Q: What does DFT-HSE06 give for SrGe4Se5 in Immm?
A: The computed bandgap energy is 0.96 eV.

Q: What does DFT-PBEsol give for ordered GeS0.2Se0.6Te0.2 in R3m (+1% biaxial strain parallel to (0001), zero out-of-plane strain)?
A: The computed bandgap energy is 0.34 eV.

Q: What does r²SCANh give for In2STe2 in Cm?
A: The computed bandgap energy is 2.01 eV.

Q: What does DFT-HSE06 give for CaTl2SiSe4 in I-42m?
A: The computed bandgap energy is 1.53 eV.

Q: What does DFT-HSE06 give for barium scandium bismuth oxide (Ba2ScBiO6) in R-3 (biaxially strained by -2% in the (0001) plane)?
A: The computed bandgap energy is 3.85 eV.

Q: What does DFT-HSE06 give for ordered In0.2Al0.8Sb0.4P0.6 in Cm?
A: The computed bandgap energy is 1.45 eV.

Q: What does DFT-HSE06 give for cadmium sulfide (CdS) in P6_3mc?
A: The computed bandgap energy is 2.11 eV.
Experimentally, CdS (zincblende, F-43m) has a band gap of 2.4 eV (300 K, direct).

Task: estimate the HSEsol result for Ti2AlN in P63/mmc.
Answer: computed bandgap energy 0.00 eV
Experiment gives it a band gap of 0 eV (MAX phase, a metal, no gap).

Q: What does DFT-HSE06 give for intermetallic V6Mo3MnCr2 in Cmmm (+1.2% uniaxial strain parallel to [010])?
A: The computed bandgap energy is 0.00 eV.

Q: What does r²SCAN+SOC give for intermetallic Sr2PtZn in Amm2?
A: The computed bandgap energy is 0.00 eV.

Task: estimate the DSH result for CaZrF6 in C2/m.
Answer: computed bandgap energy 14.05 eV

Q: What does DFT (LDA) give for ScBrI2 in C2/m?
A: The computed bandgap energy is 1.06 eV.

Task: estimate the TASK result for ordered In0.25Al0.75P0.25As0.75 in Pmm2 (ε = -3% along [010], all other strain components zero).
Answer: computed bandgap energy 1.93 eV

Task: estimate the DFT-r2SCAN result for CsK2AsO4 in I-42m.
Answer: computed bandgap energy 4.27 eV

Q: What does OFR2 give for Cu3Au-type NbIr3 (+1% uniaxial strain parallel to [110])?
A: The computed bandgap energy is 0.00 eV.

Task: estimate the HISS+SOC result for intermetallic HfTiWPd in P4mm.
Answer: computed bandgap energy 0.00 eV

Task: estimate the HSE12 result for titanium sulfide (TiS2) in P6_3mc (+2.4% biaxial strain parallel to (0001), zero out-of-plane strain).
Answer: computed bandgap energy 1.29 eV
As measured, unstrained TiS2 (C6 (CdI2 type), P-3m1) has an optical gap of 0.7 eV (298 K, near-stoichiometric, slightly Ti-rich).

Q: What does HSE06+D3(BJ) give for AlSiS in R-3m?
A: The computed bandgap energy is 1.54 eV.

Q: What does rSCAN give for MgAl2Te4 in P-42m (on the lattice of MgGa2Te4)?
A: The computed bandgap energy is 1.94 eV.

Q: What does DFT-HSE06 give for rubidium lithium thallium chloride (Rb2LiTlCl6) in Fm-3m?
A: The computed bandgap energy is 2.92 eV.

Q: What does DFT-HSE06 give for ordered La3CuSi0.5Ge0.5Se7 in P3?
A: The computed bandgap energy is 2.39 eV.

Q: What does DD-r²SCANH give for HfZr2SiC4 in P3m1 (+0.75% biaxial strain in the (11-20) plane)?
A: The computed bandgap energy is 1.32 eV.

Task: estimate the DD-r²SCANH result for cesium gold iodide (Cs3Au2I) in Immm.
Answer: computed bandgap energy 4.32 eV

Q: What does TPSS give for hexagonal diamond Si in P6_3/mmc (biaxially strained by +1.5% in the (0001) plane)?
A: The computed bandgap energy is 0.53 eV.
When unstrained Si (4-layer polytype, P63/mmc) is measured, the band gap is 1.2 eV (optical transmission).

Task: estimate the HSEsol result for rutile-type ZrO2.
Answer: computed bandgap energy 5.22 eV
Measurements on ZrO2 (phase not stated) find a band gap of 5.8 eV (gate oxide).

Q: What does TM give for WRuIr2 in Amm2?
A: The computed bandgap energy is 0.00 eV.

Task: estimate the TASK result for GaAlSb2 in P3m1 (+2% uniaxial strain along [0001]).
Answer: computed bandgap energy 0.88 eV

Task: estimate the DFT-r2SCAN result for Fe4Co2Al3Si3 in Imm2.
Answer: computed bandgap energy 0.00 eV

Task: estimate the DFT-PBEsol result for Mn3FeAg2Al6 in I4mm.
Answer: computed bandgap energy 0.00 eV

Q: What does evGW0@r²SCAN give for SrAgI2Br in C2?
A: The computed bandgap energy is 4.61 eV.

Q: What does PBEsol0 give for Zr2PbGeS6Se2 in Cm (P = 1.5 GPa)?
A: The computed bandgap energy is 1.53 eV.

Q: What does DFT-PBEsol give for chalcopyrite AgGaS2 (+3% biaxial strain parallel to (110), zero out-of-plane strain)?
A: The computed bandgap energy is 0.75 eV.
In the lab, unstrained AgGaS2 (I-42d) shows a band gap of 2.75 eV (298 K).